Relaxed structures from a DFT study of Si on Te's site in Bi2Te3 (R-3m)

They can include metastable forms and reference structures, such as a clean host or a free molecule. Learned potentials proposed many of the starting structures, and made any amorphous part.

A periodic cell (Bi20SiTe29, charge +3, net moment 1 μB), relaxed in HSE06:
50
Lattice="-10.9873 3.8061 0 -2.1975 6.3435 -10.4599 -2.1975 -8.8809 -10.4599" pbc="T T T"
Bi -13.262 -0.204 -18.882
Bi -8.889 -0.071 -18.878
Te -13.26 2.472 -17.311
Te -6.683 -1.337 -17.159
Te -11.075 -1.364 -17.123
Te -8.858 2.457 -17.14
Si -13.548 2.372 -14.678
Te -13.244 -2.474 -14.254
Te -13.147 4.956 -14.279
Te -8.796 -2.516 -14.215
Te -6.574 1.257 -14.171
Te -11.142 1.351 -14.235
Te -8.807 5.059 -14.248
Bi -11.047 -3.783 -12.615
Bi -6.771 -3.967 -12.48
Bi -6.608 3.825 -12.541
Bi -13.21 -0.078 -12.391
Bi -4.352 0.15 -12.371
Bi -10.912 3.81 -12.378
Bi -13.195 7.822 -12.422
Bi -8.667 -0.085 -12.348
Te -8.802 -5.054 -10.564
Te -11.121 -1.27 -10.499
Te -6.619 -1.275 -10.485
Te -4.397 2.453 -10.513
Te -11.009 6.309 -10.456
Te -6.642 6.313 -10.471
Te -2.233 6.286 -10.521
Te -4.471 -5.101 -10.44
Te -2.214 -1.287 -10.393
Te -8.814 2.499 -10.446
Bi -2.363 -6.287 -8.424
Bi -8.691 -2.48 -8.383
Bi -2.21 1.171 -8.351
Bi -10.993 1.256 -8.395
Bi -8.81 5.024 -8.378
Bi -4.449 5.075 -8.36
Bi -4.373 -2.597 -8.319
Bi -6.591 1.245 -8.317
Te -2.258 -3.896 -6.635
Te -8.809 -0.056 -6.645
Te -4.44 -0.085 -6.625
Te -11.03 3.725 -6.639
Te -6.637 3.754 -6.632
Te -2.276 3.76 -6.647
Te -2.199 -1.224 -3.784
Te -4.443 2.534 -3.825
Te -8.811 2.569 -3.809
Bi -6.632 1.23 -2.09
Bi -2.27 1.284 -2.082

A periodic cell (Bi20SiTe29, charge +2), relaxed in HSE06 with forces of up to 0.12 eV/Å left:
50
Lattice="-10.9873 3.8061 0 -2.1975 6.3435 -10.4599 -2.1975 -8.8809 -10.4599" pbc="T T T"
Bi -8.936 0.021 -18.988
Bi -13.107 0.06 -18.931
Te -10.994 -1.303 -17.159
Te -6.548 -1.362 -17.058
Te -8.851 2.477 -17.124
Te -13.353 2.441 -17.05
Si -4.563 -2.657 -15.62
Te -8.759 -2.487 -14.287
Te -13.137 -2.5 -14.232
Te -11.014 1.306 -14.179
Te -6.561 1.341 -14.211
Te -13.198 5.111 -14.186
Bi -6.421 -3.721 -12.798
Bi -10.953 -3.819 -12.587
Bi -8.765 0.024 -12.519
Bi -10.981 3.846 -12.498
Bi -6.633 3.864 -12.542
Bi -13.152 7.642 -12.516
Bi -13.079 -0.154 -12.39
Bi -4.453 0.211 -12.339
Te -8.662 -5.029 -10.497
Te -11.064 -1.215 -10.541
Te -4.407 2.484 -10.485
Te -13.179 10.134 -10.457
Te -4.414 -5.077 -10.437
Te -6.652 -1.287 -10.42
Te -2.197 -1.221 -10.364
Te -8.787 2.52 -10.448
Te -6.552 6.319 -10.411
Te -10.988 6.359 -10.422
Bi -2.179 1.073 -8.466
Bi -2.225 -6.341 -8.43
Bi -4.433 -2.575 -8.355
Bi -6.618 1.193 -8.39
Bi -8.797 5.04 -8.388
Bi -4.406 5.118 -8.36
Bi -8.751 -2.578 -8.28
Bi -10.97 1.247 -8.35
Te -2.235 -3.869 -6.666
Te -4.414 -0.07 -6.659
Te -11.005 3.734 -6.657
Te -6.596 3.753 -6.69
Te -8.822 -0.071 -6.619
Te -2.178 3.953 -6.515
Te -6.59 -1.209 -3.8
Te -2.166 -1.211 -3.767
Te -8.737 2.566 -3.785
Te -4.343 2.584 -3.807
Bi -6.571 1.294 -2.074
Bi -2.2 1.277 -2.036

A periodic cell (Bi20SiTe29, charge +1, net moment 1 μB), relaxed in HSE06 with forces of up to 0.15 eV/Å left:
50
Lattice="-10.9873 3.8061 0 -2.1975 6.3435 -10.4599 -2.1975 -8.8809 -10.4599" pbc="T T T"
Bi -13.062 0.087 -18.853
Bi -8.753 0.052 -18.926
Te -10.948 -1.308 -17.152
Te -13.179 2.533 -17.171
Te -6.581 -1.26 -17.03
Si -4.469 -3.204 -14.801
Te -13.126 -2.588 -14.316
Te -8.811 -2.477 -14.305
Te -10.968 1.328 -14.33
Te -6.585 1.358 -14.217
Te -13.176 5.16 -14.239
Bi -13.33 0.006 -13.015
Bi -6.549 -3.83 -12.857
Bi -10.96 -3.765 -12.477
Bi -8.823 0.044 -12.507
Bi -10.991 3.868 -12.513
Bi -6.627 3.885 -12.526
Bi -13.132 7.685 -12.53
Bi -4.434 0.305 -12.381
Te -4.387 -5.063 -10.48
Te -11.024 -1.235 -10.45
Te -6.593 -1.237 -10.465
Te -8.799 2.522 -10.474
Te -4.407 2.526 -10.52
Te -11.005 6.292 -10.468
Te -13.178 10.146 -10.456
Te -8.753 -5.097 -10.443
Te -2.191 -1.242 -10.371
Te -6.548 6.311 -10.428
Bi -2.205 -6.311 -8.465
Bi -2.173 0.987 -8.486
Bi -4.459 -2.61 -8.393
Bi -8.828 -2.476 -8.446
Bi -10.975 1.201 -8.398
Bi -6.613 1.181 -8.434
Bi -8.771 5.061 -8.375
Bi -4.39 5.197 -8.177
Te -6.646 -3.855 -6.704
Te -2.238 -3.867 -6.676
Te -4.427 -0.099 -6.679
Te -11.001 3.716 -6.678
Te -6.605 3.759 -6.655
Te -8.805 -0.049 -6.647
Te -2.174 4.079 -6.346
Te -6.596 -1.216 -3.802
Te -2.169 -1.199 -3.77
Te -4.418 2.472 -3.785
Te -8.73 2.609 -3.735
Bi -6.607 1.252 -2
Bi -2.185 1.262 -1.978

A periodic cell (Bi20SiTe29), relaxed in HSE06 with forces of up to 0.16 eV/Å left:
50
Lattice="-10.9873 3.8061 0 -2.1975 6.3435 -10.4599 -2.1975 -8.8809 -10.4599" pbc="T T T"
Bi -8.805 0.023 -18.911
Bi -13.126 0.135 -18.732
Te -10.962 -1.308 -17.128
Te -6.648 -1.205 -17.114
Te -13.148 2.625 -17.142
Te -4.395 -4.282 -16.427
Si -4.47 -2.749 -14.269
Te -13.158 -2.575 -14.292
Te -8.801 -2.516 -14.28
Te -11.003 1.31 -14.304
Te -6.607 1.311 -14.322
Te -13.152 5.113 -14.311
Te -8.75 5.112 -14.243
Bi -4.434 -0.096 -12.848
Bi -13.326 -0.023 -12.832
Bi -6.569 -3.834 -12.677
Bi -8.827 -0.007 -12.553
Bi -10.988 -3.808 -12.485
Bi -10.976 3.844 -12.533
Bi -6.561 3.798 -12.505
Bi -13.187 7.599 -12.496
Te -4.38 2.424 -10.569
Te -4.387 -5.07 -10.476
Te -10.979 -1.256 -10.453
Te -6.568 -1.244 -10.511
Te -13.178 2.474 -10.482
Te -8.791 2.536 -10.489
Te -11.004 6.285 -10.47
Te -8.869 -5.127 -10.388
Te -6.514 6.268 -10.415
Te -2.193 6.32 -10.445
Bi -2.221 0.962 -8.692
Bi -2.195 -6.316 -8.464
Bi -8.79 -2.466 -8.501
Bi -6.556 1.246 -8.477
Bi -4.456 -2.598 -8.431
Bi -10.955 1.208 -8.421
Bi -8.791 5.052 -8.401
Bi -4.346 5.167 -8.167
Te -11.039 3.737 -6.753
Te -2.223 -3.856 -6.71
Te -6.631 -3.846 -6.72
Te -4.404 -0.068 -6.75
Te -8.761 -0.028 -6.708
Te -6.61 3.762 -6.67
Te -2.158 -1.23 -3.766
Te -4.389 2.504 -3.754
Te -8.746 2.566 -3.726
Bi -6.582 1.243 -2.036
Bi -2.187 1.241 -2.003

A periodic cell (Bi20SiTe29, charge -1, net moment 1 μB), relaxed in HSE06:
50
Lattice="-10.9873 3.8061 0 -2.1975 6.3435 -10.4599 -2.1975 -8.8809 -10.4599" pbc="T T T"
Bi -13.138 0.026 -18.866
Bi -8.756 0.018 -18.886
Te -10.978 -1.297 -17.148
Te -6.591 -1.32 -17.129
Te -13.237 2.489 -17.108
Te -13.161 -2.495 -14.275
Te -8.754 -2.472 -14.272
Te -10.985 1.336 -14.263
Te -6.603 1.301 -14.266
Si -4.373 -2.516 -14.244
Te -13.176 5.104 -14.243
Te -8.764 5.118 -14.2
Bi -6.44 -3.698 -12.723
Bi -4.44 -0.146 -12.744
Bi -13.32 0.085 -12.749
Bi -10.949 -3.773 -12.499
Bi -8.826 0.018 -12.506
Bi -11.006 3.835 -12.486
Bi -6.58 3.816 -12.495
Bi -13.196 7.612 -12.485
Te -13.172 -5.072 -10.466
Te -4.381 -5.07 -10.46
Te -8.79 2.537 -10.459
Te -10.977 6.343 -10.458
Te -6.572 6.334 -10.463
Te -8.781 -5.089 -10.447
Te -10.992 -1.265 -10.434
Te -6.625 -1.264 -10.437
Te -2.205 -1.238 -10.431
Te -4.38 2.521 -10.441
Bi -8.832 -2.517 -8.453
Bi -2.217 -6.365 -8.404
Bi -4.416 -2.556 -8.423
Bi -11.016 1.237 -8.438
Bi -6.579 1.238 -8.433
Bi -2.197 1.237 -8.428
Bi -4.366 5.017 -8.391
Bi -8.777 5.062 -8.385
Te -2.229 -3.85 -6.689
Te -6.608 -3.84 -6.703
Te -8.807 -0.036 -6.706
Te -4.409 -0.05 -6.689
Te -11.004 3.757 -6.691
Te -6.605 3.765 -6.675
Te -2.192 3.83 -6.63
Te -2.17 -1.219 -3.754
Te -4.342 2.597 -3.804
Te -8.768 2.586 -3.74
Bi -6.556 1.322 -2.023
Bi -2.18 1.31 -2.039

A periodic cell (Bi20SiTe29, charge -2), relaxed in HSE06:
50
Lattice="-10.9873 3.8061 0 -2.1975 6.3435 -10.4599 -2.1975 -8.8809 -10.4599" pbc="T T T"
Bi -13.136 0.03 -18.882
Bi -8.748 0.004 -18.875
Te -10.991 -1.305 -17.147
Te -6.597 -1.312 -17.116
Te -13.27 2.475 -17.072
Si -4.378 -2.499 -14.433
Te -13.163 -2.485 -14.259
Te -8.747 -2.458 -14.273
Te -11.001 1.342 -14.251
Te -6.606 1.282 -14.247
Te -13.182 5.089 -14.224
Te -8.752 5.117 -14.194
Bi -6.367 -3.642 -12.768
Bi -4.446 -0.278 -12.736
Bi -13.403 0.156 -12.745
Bi -10.944 -3.762 -12.502
Bi -8.836 0.018 -12.506
Bi -11.015 3.829 -12.495
Bi -6.574 3.788 -12.497
Bi -13.193 7.586 -12.481
Te -13.17 -5.072 -10.463
Te -8.773 -5.085 -10.454
Te -4.39 -5.078 -10.458
Te -8.792 2.535 -10.454
Te -6.571 6.336 -10.457
Te -11.011 -1.273 -10.444
Te -6.649 -1.295 -10.433
Te -2.204 -1.253 -10.444
Te -4.383 2.548 -10.403
Te -10.966 6.345 -10.45
Bi -8.876 -2.548 -8.458
Bi -11.03 1.235 -8.453
Bi -2.226 -6.378 -8.396
Bi -4.433 -2.563 -8.433
Bi -6.598 1.214 -8.437
Bi -2.198 1.26 -8.419
Bi -4.361 4.992 -8.421
Bi -8.77 5.058 -8.382
Te -6.625 -3.837 -6.707
Te -2.236 -3.849 -6.694
Te -8.824 -0.051 -6.713
Te -4.414 -0.055 -6.699
Te -10.997 3.748 -6.694
Te -6.599 3.751 -6.676
Te -2.187 3.775 -6.661
Te -4.325 2.587 -3.815
Te -2.166 -1.24 -3.747
Te -8.763 2.58 -3.742
Bi -2.171 1.318 -2.053
Bi -6.541 1.333 -2.025

A periodic cell (Bi20SiTe29, charge +4), relaxed in DD-RSH-CAM:
50
Lattice="-10.9873 3.8061 0 -2.1975 6.3435 -10.4599 -2.1975 -8.8809 -10.4599" pbc="T T T"
Bi -8.905 -0.089 -18.89
Bi -13.322 -0.241 -18.823
Te -13.248 2.498 -17.317
Te -11.077 -1.359 -17.094
Te -6.712 -1.336 -17.146
Te -8.818 2.452 -17.111
Si -13.513 2.417 -14.703
Te -13.24 -2.471 -14.277
Te -11.096 1.347 -14.262
Te -13.128 4.996 -14.345
Te -8.8 5.052 -14.292
Te -8.818 -2.507 -14.234
Te -6.571 1.252 -14.202
Bi -11.069 -3.819 -12.643
Bi -6.595 3.817 -12.571
Bi -6.896 -4.002 -12.429
Bi -8.671 -0.071 -12.358
Bi -4.32 0.154 -12.411
Bi -10.902 3.798 -12.413
Bi -13.2 7.847 -12.413
Bi -13.096 -0.12 -12.332
Te -8.87 -5.1 -10.55
Te -11.1 -1.303 -10.507
Te -6.595 -1.259 -10.467
Te -8.805 2.513 -10.456
Te -4.379 2.454 -10.549
Te -6.642 6.315 -10.469
Te -4.474 -5.09 -10.448
Te -2.202 -1.284 -10.411
Te -11.006 6.325 -10.448
Bi -2.394 -6.262 -8.386
Bi -10.988 1.267 -8.385
Bi -8.817 5.026 -8.366
Bi -4.361 -2.578 -8.325
Bi -8.612 -2.489 -8.331
Bi -2.223 1.15 -8.342
Bi -6.574 1.258 -8.318
Bi -4.484 5.067 -8.338
Te -2.251 -3.87 -6.602
Te -8.79 -0.051 -6.633
Te -4.438 -0.077 -6.599
Te -11.037 3.719 -6.618
Te -2.321 3.716 -6.606
Te -6.654 3.758 -6.595
Te -8.819 2.554 -3.855
Te -2.188 -1.216 -3.815
Te -4.46 2.553 -3.847
Bi -6.647 1.213 -2.115
Bi -2.282 1.286 -2.094
Te -0.053 -0.029 -0.049

A periodic cell (Bi20SiTe29, charge +3, net moment 1 μB), relaxed in DD-RSH-CAM:
50
Lattice="-10.9873 3.8061 0 -2.1975 6.3435 -10.4599 -2.1975 -8.8809 -10.4599" pbc="T T T"
Bi -13.265 -0.202 -18.883
Bi -8.902 -0.071 -18.869
Te -13.248 2.476 -17.316
Te -6.693 -1.336 -17.152
Te -11.082 -1.362 -17.095
Te -8.855 2.45 -17.117
Si -13.545 2.386 -14.676
Te -13.243 -2.464 -14.272
Te -11.13 1.334 -14.255
Te -13.143 4.982 -14.299
Te -8.804 5.061 -14.267
Te -8.797 -2.506 -14.248
Te -6.567 1.25 -14.191
Bi -11.043 -3.786 -12.621
Bi -6.77 -3.951 -12.49
Bi -6.598 3.819 -12.549
Bi -13.216 -0.069 -12.393
Bi -8.686 -0.081 -12.363
Bi -4.345 0.128 -12.382
Bi -10.916 3.804 -12.392
Bi -13.2 7.808 -12.433
Te -8.815 -5.057 -10.559
Te -11.116 -1.278 -10.495
Te -6.603 -1.276 -10.481
Te -4.395 2.46 -10.507
Te -11.012 6.304 -10.458
Te -6.642 6.313 -10.471
Te -2.236 6.296 -10.518
Te -4.484 -5.102 -10.443
Te -2.211 -1.286 -10.387
Te -8.806 2.501 -10.446
Bi -2.364 -6.291 -8.418
Bi -8.679 -2.482 -8.383
Bi -10.998 1.249 -8.38
Bi -8.813 5.023 -8.361
Bi -4.452 5.066 -8.355
Bi -4.373 -2.592 -8.308
Bi -6.586 1.245 -8.309
Bi -2.221 1.171 -8.339
Te -2.252 -3.9 -6.608
Te -8.809 -0.064 -6.626
Te -4.441 -0.086 -6.59
Te -11.036 3.723 -6.616
Te -6.641 3.753 -6.604
Te -2.284 3.75 -6.624
Te -4.439 2.554 -3.854
Te -2.193 -1.228 -3.815
Te -8.814 2.569 -3.834
Bi -6.626 1.242 -2.1
Bi -2.273 1.279 -2.095

A periodic cell (Bi20SiTe29, charge +2), relaxed in DD-RSH-CAM:
50
Lattice="-10.9873 3.8061 0 -2.1975 6.3435 -10.4599 -2.1975 -8.8809 -10.4599" pbc="T T T"
Bi -8.929 0.02 -18.979
Bi -13.104 0.054 -18.928
Te -10.992 -1.307 -17.13
Te -8.852 2.469 -17.095
Te -6.546 -1.363 -17.033
Te -13.371 2.431 -17.022
Si -4.555 -2.652 -15.616
Te -13.139 -2.492 -14.26
Te -8.751 -2.481 -14.314
Te -11.018 1.308 -14.206
Te -6.554 1.339 -14.235
Te -13.197 5.109 -14.212
Bi -6.414 -3.715 -12.794
Bi -10.952 -3.816 -12.598
Bi -6.631 3.861 -12.551
Bi -8.766 0.025 -12.528
Bi -10.979 3.844 -12.509
Bi -13.15 7.64 -12.527
Bi -13.102 -0.14 -12.408
Bi -4.45 0.187 -12.354
Te -8.659 -5.023 -10.503
Te -11.062 -1.213 -10.546
Te -4.407 2.485 -10.489
Te -13.178 10.135 -10.458
Te -4.417 -5.076 -10.437
Te -6.654 -1.288 -10.413
Te -2.196 -1.226 -10.364
Te -8.786 2.521 -10.448
Te -6.555 6.318 -10.413
Te -10.985 6.359 -10.423
Bi -2.184 1.085 -8.46
Bi -2.225 -6.332 -8.428
Bi -6.619 1.193 -8.38
Bi -8.799 5.039 -8.378
Bi -4.408 5.113 -8.357
Bi -8.756 -2.578 -8.266
Bi -4.434 -2.576 -8.343
Bi -10.972 1.245 -8.342
Te -6.599 3.747 -6.662
Te -2.237 -3.872 -6.635
Te -8.826 -0.073 -6.589
Te -4.413 -0.069 -6.631
Te -11.012 3.733 -6.633
Te -2.174 3.946 -6.494
Te -6.587 -1.205 -3.829
Te -2.163 -1.208 -3.796
Te -8.735 2.57 -3.812
Te -4.338 2.595 -3.83
Bi -6.569 1.294 -2.085
Bi -2.198 1.279 -2.047

A periodic cell (Bi20SiTe29, charge +1, net moment 1 μB), relaxed in DD-RSH-CAM with forces of up to 0.14 eV/Å left:
50
Lattice="-10.9873 3.8061 0 -2.1975 6.3435 -10.4599 -2.1975 -8.8809 -10.4599" pbc="T T T"
Bi -8.756 0.04 -18.923
Bi -13.073 0.076 -18.839
Te -10.938 -1.308 -17.127
Te -13.187 2.519 -17.125
Te -8.837 2.473 -17.138
Te -6.537 -1.326 -16.983
Si -4.517 -3.031 -14.917
Te -13.138 -2.525 -14.319
Te -8.831 -2.477 -14.323
Te -10.967 1.348 -14.33
Te -13.17 5.141 -14.268
Te -6.582 1.331 -14.25
Bi -13.37 0.086 -13.032
Bi -6.521 -3.789 -12.917
Bi -10.974 -3.761 -12.471
Bi -8.817 0.029 -12.498
Bi -10.98 3.869 -12.508
Bi -6.618 3.867 -12.549
Bi -13.147 7.665 -12.544
Bi -4.425 0.237 -12.421
Te -4.374 -5.054 -10.469
Te -6.596 -1.267 -10.467
Te -8.798 2.522 -10.466
Te -4.403 2.476 -10.548
Te -2.202 6.321 -10.45
Te -8.739 -5.086 -10.445
Te -2.187 -1.25 -10.368
Te -11.038 -1.224 -10.443
Te -11.011 6.312 -10.45
Te -6.542 6.298 -10.426
Bi -2.178 1.011 -8.473
Bi -2.202 -6.322 -8.441
Bi -4.443 -2.609 -8.374
Bi -8.823 -2.492 -8.426
Bi -10.972 1.204 -8.374
Bi -6.61 1.175 -8.43
Bi -8.78 5.055 -8.369
Bi -4.38 5.152 -8.194
Te -2.235 -3.88 -6.637
Te -8.802 -0.056 -6.62
Te -4.425 -0.089 -6.648
Te -11.011 3.731 -6.643
Te -6.614 3.736 -6.642
Te -2.179 4.036 -6.335
Te -6.594 -1.209 -3.817
Te -2.169 -1.188 -3.796
Te -4.413 2.491 -3.82
Te -8.73 2.613 -3.744
Bi -6.594 1.27 -2.003
Bi -2.186 1.293 -1.993

A periodic cell (Bi20SiTe29), relaxed in DD-RSH-CAM:
50
Lattice="-10.9873 3.8061 0 -2.1975 6.3435 -10.4599 -2.1975 -8.8809 -10.4599" pbc="T T T"
Bi -8.805 0.022 -18.901
Bi -13.129 0.126 -18.727
Te -10.963 -1.313 -17.1
Te -6.647 -1.217 -17.088
Te -13.154 2.616 -17.114
Te -4.396 -4.309 -16.416
Si -4.466 -2.739 -14.295
Te -13.153 -2.575 -14.316
Te -8.799 -2.511 -14.307
Te -11 1.316 -14.33
Te -6.603 1.316 -14.348
Te -13.15 5.114 -14.337
Bi -4.433 -0.091 -12.848
Bi -13.324 -0.019 -12.838
Bi -6.568 -3.831 -12.684
Bi -8.824 -0.005 -12.563
Bi -10.984 -3.81 -12.493
Bi -10.974 3.844 -12.542
Bi -6.563 3.8 -12.518
Bi -13.184 7.6 -12.509
Te -4.382 2.43 -10.57
Te -4.387 -5.068 -10.476
Te -10.983 -1.253 -10.454
Te -6.571 -1.245 -10.508
Te -13.177 2.47 -10.479
Te -8.79 2.536 -10.488
Te -11.003 6.286 -10.472
Te -8.862 -5.125 -10.39
Te -6.516 6.267 -10.415
Te -13.18 10.125 -10.446
Bi -2.223 0.977 -8.679
Bi -2.197 -6.317 -8.453
Bi -8.794 -2.466 -8.489
Bi -6.557 1.247 -8.466
Bi -4.457 -2.595 -8.42
Bi -10.957 1.209 -8.41
Bi -8.791 5.052 -8.391
Bi -4.347 5.156 -8.168
Te -2.227 -3.858 -6.681
Te -6.637 -3.849 -6.693
Te -4.401 -0.064 -6.72
Te -8.762 -0.031 -6.678
Te -11.045 3.739 -6.727
Te -6.612 3.756 -6.642
Te -6.551 -1.227 -3.813
Te -2.156 -1.228 -3.796
Te -4.388 2.507 -3.779
Te -8.744 2.569 -3.754
Bi -6.581 1.243 -2.046
Bi -2.186 1.241 -2.014

A periodic cell (Bi20SiTe29, charge -1, net moment 1 μB), relaxed in DD-RSH-CAM:
50
Lattice="-10.9873 3.8061 0 -2.1975 6.3435 -10.4599 -2.1975 -8.8809 -10.4599" pbc="T T T"
Bi -13.137 0.027 -18.856
Bi -8.754 0.016 -18.873
Te -10.978 -1.3 -17.12
Te -6.588 -1.327 -17.096
Te -13.245 2.482 -17.07
Te -13.158 -2.49 -14.303
Te -8.75 -2.469 -14.299
Si -4.369 -2.51 -14.306
Te -10.985 1.339 -14.288
Te -6.6 1.305 -14.294
Te -13.176 5.104 -14.269
Te -8.762 5.124 -14.23
Bi -4.443 -0.16 -12.756
Bi -13.331 0.092 -12.763
Bi -6.427 -3.688 -12.736
Bi -10.946 -3.773 -12.51
Bi -8.823 0.018 -12.517
Bi -11.005 3.835 -12.497
Bi -6.58 3.815 -12.507
Bi -13.194 7.61 -12.497
Te -13.173 -5.073 -10.467
Te -8.772 -5.085 -10.451
Te -4.38 -5.069 -10.459
Te -8.79 2.538 -10.458
Te -10.976 6.343 -10.457
Te -6.572 6.333 -10.462
Te -11 -1.262 -10.437
Te -6.629 -1.268 -10.434
Te -2.205 -1.24 -10.429
Te -4.38 2.516 -10.444
Bi -2.218 -6.365 -8.392
Bi -4.418 -2.554 -8.412
Bi -8.838 -2.518 -8.439
Bi -11.016 1.236 -8.426
Bi -6.581 1.238 -8.422
Bi -2.197 1.239 -8.416
Bi -4.369 5.017 -8.38
Bi -8.778 5.061 -8.375
Te -2.232 -3.853 -6.66
Te -6.611 -3.844 -6.674
Te -4.41 -0.051 -6.658
Te -8.808 -0.04 -6.675
Te -11.007 3.754 -6.661
Te -6.607 3.76 -6.645
Te -2.193 3.83 -6.6
Te -2.167 -1.215 -3.784
Te -8.765 2.59 -3.768
Te -4.339 2.604 -3.831
Bi -2.179 1.311 -2.051
Bi -6.555 1.322 -2.033

A periodic cell (Bi20SiTe29, charge -2), relaxed in DD-RSH-CAM:
50
Lattice="-10.9873 3.8061 0 -2.1975 6.3435 -10.4599 -2.1975 -8.8809 -10.4599" pbc="T T T"
Bi -13.132 0.03 -18.876
Bi -8.743 -0.002 -18.861
Te -10.988 -1.308 -17.114
Te -6.586 -1.334 -17.072
Te -13.292 2.458 -17.03
Si -4.378 -2.502 -14.465
Te -13.16 -2.479 -14.293
Te -8.741 -2.453 -14.308
Te -10.996 1.348 -14.279
Te -6.602 1.292 -14.279
Te -13.187 5.09 -14.251
Te -8.75 5.122 -14.225
Bi -6.374 -3.643 -12.776
Bi -4.452 -0.278 -12.751
Bi -13.394 0.153 -12.759
Bi -10.942 -3.763 -12.515
Bi -8.831 0.018 -12.516
Bi -11.008 3.833 -12.505
Bi -6.57 3.793 -12.507
Bi -13.189 7.587 -12.49
Te -13.169 -5.074 -10.463
Te -8.749 -5.077 -10.468
Te -4.39 -5.074 -10.466
Te -11.03 -1.262 -10.454
Te -8.79 2.536 -10.455
Te -6.572 6.336 -10.455
Te -6.656 -1.298 -10.432
Te -2.21 -1.251 -10.448
Te -4.383 2.535 -10.41
Te -10.966 6.347 -10.446
Bi -2.228 -6.378 -8.387
Bi -8.891 -2.551 -8.445
Bi -4.434 -2.561 -8.423
Bi -11.03 1.237 -8.444
Bi -6.598 1.22 -8.421
Bi -2.199 1.265 -8.403
Bi -4.364 4.99 -8.41
Bi -8.772 5.058 -8.37
Te -2.24 -3.856 -6.664
Te -6.639 -3.841 -6.683
Te -8.827 -0.058 -6.684
Te -4.417 -0.059 -6.666
Te -11.002 3.74 -6.66
Te -6.602 3.747 -6.636
Te -2.175 3.787 -6.625
Te -4.324 2.594 -3.851
Te -2.159 -1.23 -3.78
Te -8.757 2.586 -3.772
Bi -2.172 1.315 -2.064
Bi -6.54 1.328 -2.036

A periodic cell (Bi20SiTe29, charge +1, net moment 1 μB), relaxed in DD-RSH-CAM with forces of up to 0.17 eV/Å left:
50
Lattice="-10.9873 3.8061 0 -2.1975 6.3435 -10.4599 -2.1975 -8.8809 -10.4599" pbc="T T T"
Bi -8.754 0.049 -18.916
Bi -13.066 0.083 -18.848
Te -10.945 -1.308 -17.126
Te -13.185 2.527 -17.142
Te -8.845 2.483 -17.136
Te -6.582 -1.258 -17.013
Si -4.463 -3.173 -14.814
Te -10.963 1.332 -14.353
Te -13.119 -2.581 -14.337
Te -8.814 -2.474 -14.328
Te -13.179 5.152 -14.267
Te -6.576 1.353 -14.243
Bi -13.329 0.019 -13.01
Bi -6.539 -3.82 -12.866
Bi -10.958 -3.771 -12.483
Bi -8.817 0.042 -12.517
Bi -10.991 3.867 -12.519
Bi -6.628 3.879 -12.537
Bi -13.132 7.678 -12.542
Bi -4.429 0.268 -12.398
Te -4.383 -5.053 -10.479
Te -11.025 -1.231 -10.451
Te -6.594 -1.244 -10.461
Te -8.8 2.526 -10.473
Te -4.406 2.519 -10.53
Te -11.009 6.294 -10.466
Te -13.18 10.139 -10.455
Te -8.752 -5.091 -10.446
Te -2.193 -1.248 -10.372
Te -6.547 6.307 -10.425
Bi -2.204 -6.312 -8.456
Bi -2.177 1.009 -8.479
Bi -4.459 -2.602 -8.382
Bi -8.828 -2.475 -8.432
Bi -10.977 1.205 -8.388
Bi -6.613 1.182 -8.43
Bi -8.777 5.061 -8.366
Bi -4.39 5.187 -8.176
Te -4.424 -0.086 -6.654
Te -11.011 3.722 -6.651
Te -2.24 -3.869 -6.65
Te -8.808 -0.047 -6.62
Te -6.61 3.751 -6.632
Te -2.172 4.063 -6.327
Te -6.597 -1.214 -3.829
Te -2.169 -1.199 -3.797
Te -4.422 2.473 -3.805
Te -8.726 2.61 -3.763
Bi -6.609 1.251 -2.009
Bi -2.181 1.264 -1.99
